DFT results

V2MnO4 [No. 227] by PBE+U → elastic constant C33 212 GPa, elastic constant C44 72.3 GPa, elastic constant C66 42.8 GPa
rhodochrosite (manganous carbonate) by r2SCAN0 → elastic constant C33 132 GPa, elastic constant C44 46.1 GPa, elastic constant C66 66.1 GPa; vs expt.: C33 133 GPa (Brillouin scattering), C44 44.5 GPa (Brillouin scattering), C66 66 GPa (Brillouin scattering)
CsCl-type TmCd [Pm-3m] by HSE06+D3 → elastic constant C33 95.5 GPa, elastic constant C44 62.9 GPa, elastic constant C66 62.9 GPa
NiO [Fm-3m] by LDA → elastic constant C33 430 GPa, elastic constant C44 51.1 GPa, elastic constant C66 51.1 GPa; vs expt.: C44 105 GPa (298 K, ultrasonic)
cubic potassium metaniobate by SCAN → elastic constant C33 427 GPa, elastic constant C44 101 GPa, elastic constant C66 101 GPa; vs expt.: C44 90 GPa (cubic perovskite)
B1 ytterbium(II) telluride by AM05 → elastic constant C33 116 GPa, elastic constant C44 19.9 GPa, elastic constant C66 19.9 GPa
L12 trinickel silicide by optB88-vdW → elastic constant C33 304 GPa, elastic constant C44 120 GPa, elastic constant C66 120 GPa
CsCl-type AgLa by HSEsol → elastic constant C33 79.4 GPa, elastic constant C44 26.0 GPa, elastic constant C66 26.0 GPa; vs expt.: C44 20.9 GPa (270 K, elastic constant measurement)
cubic scandium sesquioxide by rev-vdW-DF2 → elastic constant C33 274 GPa, elastic constant C44 87.6 GPa, elastic constant C66 87.6 GPa
half-Heusler titanium cobalt antimonide by RPBE → elastic constant C33 245 GPa, elastic constant C44 65.8 GPa, elastic constant C66 65.8 GPa
CsCl-type ZnTm by vdW-DF-cx → elastic constant C33 101 GPa, elastic constant C44 50.9 GPa, elastic constant C66 50.9 GPa; vs expt.: C44 52.2 GPa (300 K)
caesium manganese bromide [No. 194] by PBE+D3 → elastic constant C33 39.4 GPa, elastic constant C44 4.2 GPa, elastic constant C66 8.9 GPa; vs expt.: C33 39.3 GPa (single crystal, 298 K, ultrasonic phase comparison), C44 2.9 GPa (single crystal, 298 K, ultrasonic phase comparison)
rock salt muriate of potash [No. 225] by r2SCAN+D4 → elastic constant C33 48.4 GPa, elastic constant C44 6.4 GPa, elastic constant C66 6.4 GPa; vs expt.: C44 6.25 GPa (single crystal, 293 K, ultrasonic)
L12 AlZr3 by revPBE+D3 → elastic constant C33 162 GPa, elastic constant C44 87.0 GPa, elastic constant C66 87.0 GPa
AlB2-type titanium diboride by SCAN → elastic constant C33 469 GPa, elastic constant C44 268 GPa, elastic constant C66 309 GPa; vs expt.: C33 458.1 GPa (single crystal, 300 K), C44 262.6 GPa (single crystal, 300 K), C66 302.7 GPa (resonant ultrasound spectroscopy)
pyrite FeS2 [Pa-3] by optB88-vdW → elastic constant C33 388 GPa, elastic constant C44 109 GPa, elastic constant C66 109 GPa; vs expt.: C44 109.4 GPa (single crystal, 300 K)
OsNaO3 [No. 62] by GGA-PBE → elastic constant C33 254 GPa, elastic constant C44 67.2 GPa, elastic constant C66 70.8 GPa
α-beryllium dihydride [No. 72] by optB86b-vdW → elastic constant C33 91.3 GPa, elastic constant C44 32.9 GPa, elastic constant C66 24.3 GPa
AlTa4C3 MAX phase by optB86b-vdW → elastic constant C33 382 GPa, elastic constant C44 178 GPa, elastic constant C66 149 GPa
niobium triselenide [No. 11] by vdW-DF-cx → elastic constant C33 106 GPa, elastic constant C44 33.8 GPa, elastic constant C66 20.1 GPa
rutile manganous fluoride [No. 136] by GGA-PBE → elastic constant C33 150 GPa, elastic constant C44 25.5 GPa, elastic constant C66 61.4 GPa; vs expt.: C33 169.1 GPa (single crystal, 200 K, ultrasonic velocity), C44 30.9 GPa (rutile, single crystal, resonance frequency), C66 72.08 GPa (rutile, single crystal, 300 K, ultrasonic velocity)
In2Au [No. 225] by r2SCAN+D4 → elastic constant C33 97.9 GPa, elastic constant C44 25.7 GPa, elastic constant C66 25.7 GPa
diopside (CaMgSi2O6) [C2/c] by HSE → elastic constant C33 274 GPa, elastic constant C44 80.0 GPa, elastic constant C66 69.4 GPa
Mn2BaP2 [No. 139] by RPBE → elastic constant C33 81.7 GPa, elastic constant C44 26.6 GPa, elastic constant C66 40.1 GPa
rock salt barium monoselenide [No. 225] by vdW-DF-cx → elastic constant C33 95.9 GPa, elastic constant C44 14.7 GPa, elastic constant C66 14.7 GPa
Al2Ca3Si3O12 [No. 230] by GGA-PBE → elastic constant C33 287 GPa, elastic constant C44 93.6 GPa, elastic constant C66 93.6 GPa; vs expt.: C44 105 GPa (295 K, Brillouin scattering)
sphalerite zinc monoselenide by HSE06+D3 → elastic constant C33 92.9 GPa, elastic constant C44 41.8 GPa, elastic constant C66 41.8 GPa; vs expt.: C44 44.1 GPa (298 K)
Nb4AlC3 [P63/mmc] by MS2 → elastic constant C33 362 GPa, elastic constant C44 172 GPa, elastic constant C66 158 GPa
sodium β-alumina [No. 194] by rev-vdW-DF2 → elastic constant C33 256 GPa, elastic constant C44 37.6 GPa, elastic constant C66 98.7 GPa; vs expt.: C33 245 GPa (beta alumina, single crystal, inelastic neutron scattering), C44 50 GPa (beta alumina, single crystal, inelastic neutron scattering), C66 108 GPa (beta alumina, single crystal, optical interferometry)
rock salt tantalum(IV) carbide [No. 225] by r2SCANh → elastic constant C33 786 GPa, elastic constant C44 197 GPa, elastic constant C66 197 GPa; vs expt.: C44 153 GPa (B1, single crystal, ultrasonics)
hcp hafnium metal by revPBE → elastic constant C33 189 GPa, elastic constant C44 54.1 GPa, elastic constant C66 55.0 GPa; vs expt.: C33 196.9 GPa (hcp, single crystal, 298 K, contains 4.1 mass% Zr), C44 55.7 GPa (hcp, 298 K), C66 57.2 GPa (hcp, single crystal, 73 K, contains 4.1 mass% Zr)
cubic uranous oxide by rev-vdW-DF2 → elastic constant C33 384 GPa, elastic constant C44 74.9 GPa, elastic constant C66 74.9 GPa; vs expt.: C44 64.1 GPa (cubic, single crystal, 298 K)